formula & space group & case & theory & remark & result & measured \\
\hline
trigonal Hf$_2$N$_2$Se & P-3m1, no. 164 & fixed Hf$_2$N$_2$S cell & PBEsol & - & m$_h$* (harmonic average over directions) 0.376 mₑ; Hill shear modulus 102.0 GPa; modulus of elasticity (Hill average) 263.8 GPa; second-order elastic constant C$_{11}$ 340.4 GPa; second-order elastic constant C$_{12}$ 186.1 GPa & - \\
Sr2GaSbO6 & Fm-3m & -1% biaxial strain in the (110) plane & RPBE & doubtful: the gap is so narrow that the bands may be inverted & m$_h$* (harmonic average over directions) 1.035 mₑ & - \\
rhombohedral Pb$_3$Cd$_2$S$_3$Se$_2$ & R3m, no. 160 & - & PBE & - & m$_h$* (harmonic average over directions) 0.346 mₑ & - \\
Ca2AuN & Fm-3m & at 2.5 GPa & PBEsol & doubtful: the gap is so narrow that the bands may be inverted & m$_h$* (harmonic average over directions) 0.227 mₑ & - \\
trigonal HgZn$_3$S$_4$ & P3m1, no. 156 & +1.5% biaxial strain in (0001), no Poisson relaxation & mBJ & - & m$_h$* (harmonic average over directions) 0.728 mₑ & - \\
tetragonal KGaF$_4$ & I-4m2, no. 119 & - & r2SCAN & - & m$_h$* (harmonic average over directions) 3.794 mₑ & - \\
hexagonal CaFCl & P6$_3$/mmc, no. 194 & - & PBE+D3 & - & m$_h$* (harmonic average over directions) 1.391 mₑ & - \\
BiSb$_5$Se$_9$ & - & atomically thin sheet, +0.8% in-plane uniaxial strain perpendicular to the shortest lattice vector & PBEsol & doubtful & m$_h$* (harmonic average over directions) 0.823 mₑ & - \\
PtTe$_2$ & - & atomically thin sheet & r2SCAN & - & m$_h$* (harmonic average over directions) 0.460 mₑ & - \\
LiBeAs & P4/nmm & -2% uniaxial strain along [100] & WC & - & m$_h$* (harmonic average over directions) 0.278 mₑ; elastic strain energy 3.202 meV/atom; longitudinal stress in uniaxial tension (+) or compression (−) -3.683 GPa & - \\
monoclinic Cu$_2$InGaO$_4$ & P2/m, no. 10 & - & PBE & doubtful & m$_h$* (harmonic average over directions) 1.094 mₑ & - \\
trigonal TiSi$_5$C$_6$ & P3m1, no. 156 & - & GLLB-SC & - & m$_h$* (harmonic average over directions) 0.904 mₑ & - \\
Ge3Si3N8 & R-3m & +1.5% biaxial strain in the (0001) plane & PBE & - & m$_h$* (harmonic average over directions) 0.846 mₑ; elastic strain energy 7.688 meV/atom; average of the two in-plane principal stresses (tension taken as positive) 9.218 GPa & - \\
tetragonal KLiTe & P4/nmm, no. 129 & - & LDA & doubtful & m$_h$* (harmonic average over directions) 0.582 mₑ & - \\
rhombohedral LaSbSc$_2$O$_6$ & R32, no. 155 & at a pressure of 16 GPa & mBJ & - & m$_h$* (harmonic average over directions) 1.093 mₑ & - \\
monoclinic Mg$_2$GeHfO$_6$ & Cc, no. 9 & - & MS2 & doubtful & m$_h$* (harmonic average over directions) 6.410 mₑ & - \\
O3-type NaCrO$_2$ & - & fixed NaGaO$_2$ cell & PBEsol & - & m$_h$* (harmonic average over directions) 3.932 mₑ; largest single-site spin moment (m$_{max}$) 2.831 μB & - \\
monoclinic Bi$_2$Sc$_4$SeTe$_8$ & Cm, no. 8 & - & r2SCAN+D3(BJ) & - & m$_h$* (harmonic average over directions) 0.460 mₑ & - \\
layered Li2MnO3 & C2/m & -1.6% uniaxial strain along [010] & PBE+U & doubtful & m$_h$* (harmonic average over directions) 1.932 mₑ & - \\
tetragonal TlPO$_3$ & P-42$_1$c, no. 114 & - & PBEsol & - & m$_h$* (harmonic average over directions) 1.276 mₑ & - \\
hexagonal Ga$_2$PCl & P-6m2, no. 187 & - & rev-vdW-DF2 & - & m$_h$* (harmonic average over directions) 0.981 mₑ & - \\
CdGa2S4 & Fd-3m & +2.4% uniaxial strain along [001] & PBEsol & doubtful & m$_h$* (harmonic average over directions) 0.671 mₑ & unstrained CdGa2S4 (I-4): hole mass 0.59 m_e (single crystal, 10 K, analysis of measured exciton spectra) \\
SrMn2O4 & Fddd & on the lattice of CaMn2O4 & PBE & - & m$_h$* (harmonic average over directions) 1.823 mₑ; largest single-site spin moment (m$_{max}$) 3.444 μB & - \\
K2PtC2 & P-3m1 & +5.4% shear strain between [11-20] and [1-100] & PBE & doubtful & m$_h$* (harmonic average over directions) 0.489 mₑ & - \\